DFT results

In2Ga3N5 in C2 was studied in r2SCAN, where its theoretical band-gap energy equals 1.01 eV. As measured, In2Ga3N5 (alloy, P63mc) has a band gap of 2.05 eV (film, optical transmission).
monoclinic Zr3BaO4N2 in #8 was studied in r2SCAN, where its theoretical band-gap energy equals 3.42 eV.
tetragonal Ir3Ni4Ta2Se in #139 was studied in r²SCAN+rVV10, where its theoretical band-gap energy equals 0.00 eV.
Within r2SCAN, tetragonal Hf3O4H4 in #139 is found to have a theoretical band-gap energy of 0.00 eV.
monoclinic ScVO4 (scandium vanadate) in #13 was studied in r2SCAN, where its theoretical band-gap energy equals 2.23 eV. Experimentally, ScVO4 (I41/amd) has an optical gap of 3.49 eV (77 K, lowest band of the luminescence excitation spectrum).
tetragonal FeCuYBaO5 in #129 was studied in r²SCAN+U, where its theoretical band-gap energy equals 0.91 eV.
Within r2SCAN, orthorhombic WHf3N6 in #36 is found to have a theoretical band-gap energy of 2.04 eV.
monoclinic VSnF4 in #12 was studied in r²SCAN+U+rVV10, where its theoretical band-gap energy equals 0.00 eV.
Within GW (G0W0 from r²SCAN), Li24Zr6O19(O2)5 in Cm (start: r²SCAN) is found to have a theoretical band-gap energy of 5.66 eV.
cubic Ge12Si5 in #227 (ISPIN = 1) was studied in r2SCAN, where its theoretical band-gap energy equals 1.14 eV.
Within r2SCAN, tetragonal ordered Sn0.7Ge0.3 in #139 is found to have a theoretical band-gap energy of 0.00 eV.
Within r²SCAN+U+rVV10, triclinic NiBiY2O6 in #1 is found to have a theoretical band-gap energy of 1.13 eV.
rhombohedral AlGaO3 in #161 was studied in HSE06, where its theoretical band-gap energy equals 5.88 eV. Experiment gives AlGaO3 (alloy, R-3c) a band gap of 6.45 eV (film, XPS energy-loss onset).
Within HSE06, CaSe in P63/mmc is found to have a theoretical band-gap energy of 3.20 eV. As measured, CaSe (phase not stated) has a band gap of 3.85 eV (2 K, indirect, X-Γ).
trigonal AlCrV in #164 was studied in r2SCAN, where its theoretical band-gap energy equals 0.00 eV.
Within DD-r²SCANH with spin-orbit coupling, tetragonal InCdMgCuSe4 in #82 is found to have a theoretical band-gap energy of 1.56 eV.
cubic Zr (zirconium) in #225 was studied in r2SCAN, where its theoretical band-gap energy equals 0.00 eV. Experiment gives Zr (phase not stated) a band gap of 0 eV (a metal, no gap).
orthorhombic CoTaB2 in #63 was studied in r2SCAN, where its theoretical band-gap energy equals 0.00 eV.
Within r²SCAN+rVV10, orthorhombic GaLaTe3 in #62 is found to have a theoretical band-gap energy of 0.00 eV.
Within r2SCAN, monoclinic HfGaN2 in #12 is found to have a theoretical band-gap energy of 0.00 eV.
Within r²SCAN+rVV10, trigonal V3Co3Ni2B9N9Cl16 in #156 is found to have a theoretical band-gap energy of 0.14 eV.
Within r2SCAN, tetragonal Mn4CrB3 in #140 is found to have a theoretical band-gap energy of 0.00 eV.
Within r²SCAN+U, triclinic Cu2B2O5 in #2 is found to have a theoretical band-gap energy of 2.17 eV.
Within HSE06, orthorhombic SnHg2Sc in #63 is found to have a theoretical band-gap energy of 0.00 eV.